First-principles data

Li4 S6 Si1 Sn1 in P1, +1.5% strain applied along the [100] axis; r2SCAN meta-GGA; theoretical smallest direct gap: 2.888 eV
Ru1 Ti3 Zn2 in I4/mmm, I4/mmm atomic arrangement with 67% mixed pairs; DFT-LDA; theoretical band gap: 0.00 eV
Al4 Co1 Ir2 Ni1 in P4mm; PBEsol+DMFT; largest lasting moment of a d shell in the paramagnet: 0.356 μB; largest instantaneous moment of a d shell: 1.357 μB; mass enhancement of the quasiparticles: 1.458
LuTaO4 in I41/a, at 20 GPa; r2SCAN meta-GGA; mean electron mass: 1.99 m_e
Al2 Co1 Cu2 Ir1 in C2/m; MACE-MPA-0 (machine-learned potential); shear modulus (Hill average): 62.32 GPa; Young's modulus (Hill average): 165.3 GPa; Poisson's ratio (Hill average): 0.326; longitudinal speed of sound in a polycrystal: 5.086 km/s; transverse speed of sound in a polycrystal: 2.582 km/s; elastic Debye temperature: 368.4 K
V4 Zr1 in I4/m; PET-OMat-S (machine-learned potential); volume: 15.4 Å³/atom
Al4NPAs2 in P3m1, at 2 GPa; HSE06 hybrid DFT; theoretical band gap: 0.60 eV
famatinite-type In3GaAs4 in I-42m; HSE06 hybrid DFT; theoretical band gap: 0.55 eV; vs experiment: In0.75Ga0.25As (alloy, F-43m): band gap = 0.57 eV (12 K, band-to-band photoluminescence peak)